Simulation summary

Crystal	Space group	Theory	Calculated electronic band gap [eV]	measured
InGaS3	P61, no. 169	r2SCANh	3.25	band gap = 2.73 eV (imaging spectroscopic ellipsometry)
Mg2NbN3	C2/c, no. 15	DFT-HSE06	1.96	-
Tl2HfTe3	P21/m, no. 11	DFT-HSE06	0.49	-
Ge2ON2	Cmc21, no. 36	DFT-HSE06	4.43	-
Mg2CoIr5B2	P4/mbm, no. 127	DFT-r2SCAN	0.00	-
Ba3Hf2O7	I4/mmm	DD-r2SCANH with spin-orbit coupling	6.15	-
PKU-5 (Al4B6O15)	-	DD-r2SCANH	10.14	-
Li6ZnO4	P42/nmc	DFT-HSE06	5.50	-